BaSrZn2Ge2 (space group P-3m1) was studied in GGA-PBEsol, where its near-Fermi-level density of states (DOS, window half-width ≈ 0.2 eV) equals 0.245 states/eV per atom, its G_Hill equals 34.34 GPa, its E_Hill equals 83.36 GPa, its elastic stiffness coefficient c11 equals 110.6 GPa, its elastic stiffness coefficient c12 equals 22.48 GPa and its elastic stiffness coefficient c13 equals 29.81 GPa.
Within r2SCAN meta-GGA, niobium carbide (Nb₂C) (space group P-3m1) ((10-10) plane strained biaxially by +1.6%) is found to have a volume per atom of 14 Å^3/atom.
Within GGA-PBEsol, Na₂CaSiSe₄ (space group I-42m) (remark: without LO-TO splitting) is found to have a maximum zone-center phonon frequency (no LO-TO splitting) of 396 cm-1.
Within r2SCAN meta-GGA, barium copper selenide (Ba₂CuSe₃) (space group Immm) is found to have a near-Fermi-level density of states (DOS, window half-width ≈ 0.2 eV) of 0.121 states/eV per atom.
CaPdAuAg (space group I-4m2) was studied in GAM, where its near-Fermi-level density of states (DOS, window half-width ≈ 0.2 eV) equals 0.283 states/eV per atom, its avg. Fermi velocity v_F equals 8.723 10⁵ m/s, its ħω_p (directional average) equals 5.583 eV, its Drude ħω_p (ab-plane component) equals 5.385 eV, its ħω_p,c equals 5.960 eV and its directionally averaged resistivity–mean free path product equals 14.33 10⁻¹⁶ Ω m².
mercury hafnium fluoride (HgHfF₆) (space group R-3) was studied in GGA-PBEsol, where its ε_∞ (isotropic average) equals 2.399, its directionally averaged long-wavelength refractive index equals 1.549 and its extraordinary minus ordinary refractive index equals 0.011.
In the lab, unstrained VS2 (P-3m1) shows a highest zone-centre phonon of 390 cm⁻¹ (powder, 5 K, far-infrared absorption in a CsI pellet). 1T-VS₂ (space group P-3m1) (+1.12% [11-20]/[0001] shear strain) was studied in r2SCAN+D3(BJ) (remark: without LO-TO splitting), where its maximum zone-center phonon frequency (no LO-TO splitting) equals 397 cm-1.
GaAl₃N₃As (space group P3m1) was studied in PET-OMAD-S (machine-learned potential), where its lowest optical-branch frequency at the BZ center (negative for an imaginary mode) equals 82.53 cm-1.
Al₂TeSe₄ (space group I4/m) ((001) plane strained biaxially by +1%) was studied in PET-MAD-S 1.6 (machine-learned potential), where its volume per atom equals 27 Å^3/atom.
yttrium lutetium silver oxide (YLu₃Ag₂O₄) (space group Amm2) was studied in GGA-PBEsol, where its volume per atom equals 17 Å^3/atom.
Within PET-OMAD-S (machine-learned potential), silver bismuth selenide (Ag₃BiSe₄) (space group P-43m) is found to have a bulk modulus B of 53 GPa.
Within BEEF-vdW, the Ca-Cu-Ga compound Ca₂Cu₃Ga (space group Cm) is found to have a volume per atom of 20 Å^3/atom.